First-principles data

Formula & Symmetry & System & Theory & Formation energy from the elements [eV/atom] & expt. \\
\hline
rhombohedral LaFeO3 & R-3c & - & r2SCAN+U & -2.8 & LaFeO3 (Pnma): formation enthalpy = -1351 kJ/mol, or -2.801 eV/atom (compiled experimental thermochemistry) \\
Ba$_2$S$_3$ & Ibam, No. 72 & - & r2SCAN+rVV10 & -1.7 & - \\
triclinic BiNbO$_4$ & - & - & r2SCAN & -2.3 & - \\
Li$_5$Mg$_2$In$_2$Al & R$\bar{3}$m, No. 166 & - & PBEsol & -0.2 & - \\
Sc$_2$TaSn$_2$B$_4$ & P$\bar{6}$m2, No. 187 & - & r2SCAN & -0.7 & - \\
W$_2$NiB$_2$ & Immm, No. 71 & - & r2SCAN & -0.5 & - \\
Al2VO4(PO4) & P-4 & - & r2SCAN & -2.8 & - \\
Na$_2$C$_2$ & I4$_1$/acd, No. 142 & - & r2SCAN & 0.1 & formation enthalpy = 0.0445 eV per atom (at 298 K, from a table of selected values) \\
MgIrAl$_2$ & Cmcm, No. 63 & - & PBEsol & -0.6 & - \\
MgMoAs$_2$ & P6$_3$/mmc, No. 194 & - & r2SCAN & -0.5 & - \\
Sr$_2$ZnAlGe$_2$ & P$\bar{6}$m2, No. 187 & - & r2SCAN & -0.6 & - \\
LiNpO4 & R-3m & - & r2SCAN & -2.5 & - \\
Li2MgIn & F-43m & - & r2SCAN & -0.3 & - \\
Ni$_2$Be$_4$P & P4/mmm, No. 123 & - & r2SCAN & -0.2 & - \\
NbN$_2$ & P$\bar{6}$m2, No. 187 & - & r2SCAN & -0.6 & - \\
SnO & Pmn2$_1$, No. 31 & - & r2SCAN+rVV10 & -1.3 & SnO (P4/nmm): formation enthalpy = -285.8 kJ/mol (298 K) \\
AcSbTe & P4/nmm, No. 129 & - & rev-vdW-DF2 & -1.3 & - \\
Ca2BCF3 & Cmce & - & r2SCAN+rVV10 & -2.9 & - \\
θ-CuGa$_2$ & - & - & r2SCAN & -0.1 & - \\
Hf$_3$Zr$_3$N & R3, No. 146 & - & r2SCAN & -0.6 & - \\
Li2ZnI4 & I-42m & - & r2SCAN+rVV10 & -1.1 & - \\
nitronium nitrate (N$_2$O$_5$) & - & - & r2SCAN+D4 & -0.1 & formation enthalpy = -41.8 kJ/mol (solid, 298 K) \\
Rb$_2$In$_3$ & I4/mmm, No. 139 & - & r2SCAN+rVV10 & -0.3 & - \\
YPdZn & Pnma, No. 62 & - & r2SCAN & -0.8 & - \\
Ti$_2$Os & P$\bar{3}$m1, No. 164 & - & r2SCAN & -0.6 & - \\
InAlSe3 & R3m & - & r2SCAN & -0.8 & - \\
LiYbSb & Pnma & - & r2SCAN & -1.1 & - \\
NaMgSbO$_4$ & Imma, No. 74 & - & r2SCAN & -2.1 & - \\
K$_3$(CO$_3$)F & R3m, No. 160 & - & r2SCAN & -2.1 & - \\
Na$_4$Ti$_3$OsO$_{12}$ & Pc, No. 7 & spin-paired calculation & r2SCAN & -2.3 & - \\
KSbCl$_4$ & Ama2, No. 40 & - & r2SCAN+rVV10 & -1.5 & - \\
Li$_{12}$Zn$_3$Al$_3$Sn$_2$ & R3m, No. 160 & - & r2SCAN & -0.3 & - \\